Computed values

DFT (r2SCAN) run on γ'-Bi2MoO6, on the r2SCAN+rVV10 structure finished: electronic part of the relative permittivity (εel) = 5.22
LAK run on chalcopyrite silver indium ditelluride finished: ΔHf = -0.4 eV/atom; vs experiment: formation enthalpy = -115 kJ/mol, or -0.298 eV per atom (at 298 K, by electromotive force measurements)
r2SCAN+rVV10 run on orthorhombic NaV2O5 (Pmmn) finished: atomic volume = 12 Å³ per atom; vs experiment: volume = 12.25 Å³/atom (295 K, diffraction)
DFT (r2SCAN) run on Ba2HgS5 (Pnma) finished: ΔHf = -1.3 eV/atom
r2SCAN+rVV10 run on CePO4 (P21/c) finished: atomic volume = 12 Å³ per atom; vs experiment: volume = 12.50 Å³/atom (diffraction)
r2SCAN+D3 run on γ'-molybdenum monocarbide finished: atomic volume = 10 Å³ per atom
revTPSS run on chalcopyrite zinc germanium diarsenide (I-42d) finished: longitudinal sound velocity = 4.69 km/s, shear-wave speed = 2.71 km/s, θD = 314 K; vs experiment: transverse speed of sound = 2.73 km/s, Debye temperature = 263 K (from elastic constants)
HSEsol run on D022 VNi3 (I4/mmm) finished: atomic volume = 11 Å³ per atom; vs experiment: volume = 11.14 Å³/atom (diffraction)
revPBE+D3 run on BaEu2ZnO5 (Pnma) finished: net spin moment = 1.3 Bohr magnetons per atom
revPBE run on Tl2O (R-3m) (remark: it relaxed far from the starting structure) finished: calculated min. direct gap = 1.19 eV
PBE+D3 run on orthorhombic lanthanum gallium oxide (Pnma) finished: ΔHf = -2.8 eV/atom
r2SCAN0 run on defect chalcopyrite zinc gallium sulfide, on the r2SCAN structure finished: calculated min. direct gap = 4.54 eV
DFT (r2SCAN) run on spinel cobalt(II) chromite (Fd-3m) finished: a = 8.318 Å; vs experiment: a = 8.332 Å (spinel, X-ray diffraction)
DFT (r2SCAN) run on orthorhombic beryllium silicon nitride finished: ΔHf = -1.4 eV/atom
r2SCANh run on cubic europium (Eu) (Im-3m) (remark: in the listed cell's axes, as a mean over any domains of the calculated Cmme structure) finished: elastic stiffness coefficient c11 = 22.3 GPa, elastic stiffness coefficient c12 = 10.0 GPa, elastic stiffness coefficient c13 = 10.0 GPa, elastic stiffness coefficient c33 = 22.3 GPa, elastic stiffness coefficient c44 = 16.7 GPa, elastic stiffness coefficient c66 = 16.7 GPa
vdW-DF3-opt2 run on monoclinic Ba3Sr2Ti5O15 (C2/m) finished: calculated min. direct gap = 1.93 eV; vs experiment: Ba0.6Sr0.4TiO3 (alloy, Pm-3m): smallest direct gap = 3.55 eV (film, optical transmission)
vdW-DF3-opt2 run on zirconium nickel stannide half-Heusler finished: shear modulus (isotropic average) = 75.5 GPa, isotropic Young's modulus = 189 GPa, effective isotropic Poisson ratio = 0.255, elastic stiffness coefficient c11 = 246 GPa, elastic stiffness coefficient c12 = 70.7 GPa, elastic stiffness coefficient c13 = 70.7 GPa; vs experiment: shear modulus = 85 GPa (half-Heusler, isotropic polycrystal, printed as c44, RUS), Young's modulus = 241.1 GPa (half-Heusler, polycrystal, hot-pressed, nanoindentation), Poisson's ratio = 0.249 (half-Heusler, polycrystal, hot-pressed)
r2SCANh run on skutterudite cobalt triarsenide, on the r2SCAN structure finished: calculated band gap = 0.6 eV; vs experiment: band gap = 0.18 eV (polycrystal, approximate, thermal activation, hot-pressed, Hall coefficient vs temperature)
hybrid DFT (HSE06) run on monoclinic NaCeP2Se6 (P21/c) finished: ΔHf = -0.9 eV/atom
DFT (r2SCAN) run on AuI (P42/ncm) finished: ΔHf = -0.1 eV/atom; vs experiment: formation enthalpy = 0 eV/atom (298 K)
LAK run on orthorhombic silicon(IV) sulfide finished: a = 5.580 Å, b = 9.775 Å, unit cell dimension c = 5.546 Å; vs experiment: a = 5.564 Å (structure determination, on the paper's own axes)
PET-OMATPES (a learned potential that was trained on r2SCAN), at its own relaxed structure and not DFT's run on monoclinic iodine chloride (ICl) (P21/c) finished: ΔHf = -0.2 eV/atom; vs experiment: formation enthalpy = -35 kJ/mol (monoclinic)
r2SCAN+D4 run on Mn3Al2Si3O12 (Ia-3d) finished: spin contribution to the Mn magnetic moment = 4.32 Bohr magnetons
PBE+D3 run on monoclinic GdCd4O(BO3)3 (Cm) (remark: in its own antiferromagnetic order) finished: net spin moment = 0.0 Bohr magnetons per atom
AM05 run on orthorhombic cerium tritelluride (CeTe3) (Cmcm) finished: spin contribution to the Ce magnetic moment = 0.67 Bohr magnetons
revPBE run on antifluorite dipotassium selenide finished: a = 7.886 Å; vs experiment: a = 7.695 Å (CaF2 type)
revPBE run on hexagonal Pd2Ge (P-62m) finished: net spin moment = 0.0 Bohr magnetons per atom
DFT (r2SCAN) run on 2H-tin(IV) sulfide finished: calculated band gap = 1.9 eV; vs experiment: band gap = 2.28 eV (single crystal, 300 K, indirect, XPS and IPES)
vdW-DF3-opt2 run on L21 Ni2HfGa finished: atomic volume = 14 Å³ per atom; vs experiment: volume = 13.81 Å³/atom (diffraction)
MS2 run on HoAu2 (I4/mmm) finished: ΔHf = -0.9 eV/atom
DD-r2SCANH with spin-orbit coupling run on caesium silver bismuth chloride double perovskite (Fm-3m), on the r2SCAN+rVV10 structure finished: calculated band gap = 3.2 eV; vs experiment: band gap = 2.8 eV (indirect)
B3LYP run on galena (PbS) (Fm-3m) finished: maximum phonon frequency at Γ with the non-analytical term correction = 223 1/cm, Γ-point LO phonon wavenumber = 223 1/cm; vs experiment: zone-centre LO phonon = 25.4 meV (rock salt, 4 K)